Calculated properties

Q: What does HSE give for K2TaAlO6 (#225) (-3% uniaxial strain parallel to [001])?
A: The cell volume per atom is 11.7 Å3/atom.

Q: What does r²SCAN0 give for FrK2AgAu2Bi2 (#12)?
A: The lowest photon energy hν with α ≥ 10 μm⁻¹ is 2.583 eV, the R at 589 nm is 30.16 %, the index of refraction n for 589 nm light is 3.436, the k (589 nm) is 0.024, the index of refraction n for 193 nm light is 1.234 and the k (193 nm) is 1.494.

Task: estimate the WC result for Mn2N (#162) (parallel spin alignment).
Answer: calculated electronic band gap 0.00 eV

Task: estimate the r²SCAN result for Sr2Ge3O8 (#12).
Answer: formation energy per atom -2.35 eV/atom

Task: estimate the MACE-MPA-0 (machine-learned potential) result for pyrite-type PbO2 (Pa-3) (+1.5% uniaxial strain along [001]).
Answer: cell volume per atom 13.7 Å3/atom
As measured, unstrained PbO2 (P42/mnm) has a volume of 13.88 Å³/atom (diffraction).

Q: What does r²SCAN give for Sc8Mn3SnN2 (#38)?
A: The formation energy per atom is -0.58 eV/atom.

Q: What does DFT-LDA give for CdInBiTe (#160)?
A: The cell volume per atom is 34.5 Å3/atom.

Task: estimate the LAK result for NbSn3S5Se3 (#8) (pressurized to 1 GPa).
Answer: electronic density of states near the Fermi level (within about 0.4 eV) 0.303 states/eV per atom

Q: What does r²SCAN give for Mn2InGa (P4/mmm)?
A: The calculated electronic band gap is 0.00 eV.

Q: What does r²SCAN+D3(BJ) give for ScSiTe3 (#162)?
A: The electron band mass is 0.52 m0.

Q: What does r²SCAN give for Sc3As2Se (#164) (at the lattice parameters of Sc3As2S)?
A: The compression modulus is 106 GPa.

Task: estimate the DD-RSH-CAM result for RaMgSbH (#156).
Answer: calculated direct gap Eg,dir 2.643 eV

Task: estimate the r²SCAN result for ZrNi4Sb (#216) ((001) biaxial strain, ε∥ = +2.4%, ε⊥ = 0).
Answer: magnetic moment 0.18 Bohr magnetons per atom

Task: estimate the r²SCAN result for In2AlGaSe4 (#1) (biaxially strained by -1.6% in the (010) plane).
Answer: direction-averaged hole mass mh (harmonic mean) 0.299 m0

Task: estimate the rev-vdW-DF2 result for Hg2SO4 (P2/c) (+1.2% biaxial strain in the (001) plane).
Answer: cell volume per atom 17.2 Å3/atom
When unstrained Hg2SO4 (P2/c) is measured, the volume is 16.61 Å³/atom (diffraction).

Q: What does r²SCAN give for D022 ZrAl3?
A: The compression modulus is 110 GPa.

Q: What does GGA-PBEsol give for 1T-PdSe2 (-1% uniaxial strain parallel to [1-100])?
A: The calculated electronic band gap is 0.00 eV.
In experiments on unstrained PdSe2 (layered pentagonal, Pbca), the band gap is 0.5 eV (optical transmission and reflection).

Q: What does PET-MAD-S 1.6 (machine-learned potential) give for NaSnBi (#186)?
A: The formation energy per atom is -0.24 eV/atom.

Q: What does GGA-PBEsol give for Sn3HfO8 (#21)?
A: The compression modulus is 162 GPa.

Q: What does r²SCAN+D3(BJ) give for C8H10P2 (#14) (pressurized to 2 GPa) (remark: doubtful)?
A: The electron band mass is 1.56 m0.

Task: estimate the OFR2 result for BaPbSc4O8 (F-43m).
Answer: calculated direct gap Eg,dir 3.038 eV

Task: estimate the AM05 result for LaAlSe2 (#8) (pressurized to 1.5 GPa).
Answer: cell volume per atom 23.5 Å3/atom

Task: estimate the r²SCAN result for MgHf4N5 (#87).
Answer: cell volume per atom 11.2 Å3/atom

Q: What does HSE give for Ba2Mg2Sb3 (#12)?
A: The cell parameter a is 18.22 Å, the unit-cell edge length b is 4.829 Å, the unit cell dimension c is 13.50 Å, the density is 4.765 g/cc, the avg. NN distance rNN is 3.052 Å and the interaxial angle β in the conventional cell is 126.1 deg.

Q: What does GGA-PBEsol give for Hg3STe2 (#156) (at the lattice parameters of Cd3STe2)?
A: The shear modulus (VRH average) is 12.19 GPa, the polycrystalline Young's modulus (Hill) is 33.78 GPa, the C11 is 65.48 GPa, the C12 is 43.49 GPa, the C13 is 36.05 GPa and the C33 is 82.34 GPa.

Task: estimate the DFT-LDA result for NaReO4 (I41/amd).
Answer: direction-averaged hole mass mh (harmonic mean) 2.781 m0

Task: estimate the HSE03 result for Ba4Zr3TiO12 (#123).
Answer: calculated direct gap Eg,dir 3.124 eV

Q: What does DFT-LDA give for Ta5Sb (#10)?
A: The formation energy per atom is -0.03 eV/atom.

Task: estimate the vdW-DF2 result for MoIr2Co (#38).
Answer: calculated electronic band gap 0.00 eV

Task: estimate the GLLB-SC result for Te2BiAsCl2 (Cm).
Answer: calculated direct gap Eg,dir 1.548 eV

Task: estimate the r²SCAN result for CrV3 (#129).
Answer: electronic density of states near the Fermi level (within about 0.2 eV) 1.278 states/eV per atom

Task: estimate the r²SCAN+rVV10 result for Hf2NbSe3Te3 (P3m1).
Answer: formation energy per atom -1.05 eV/atom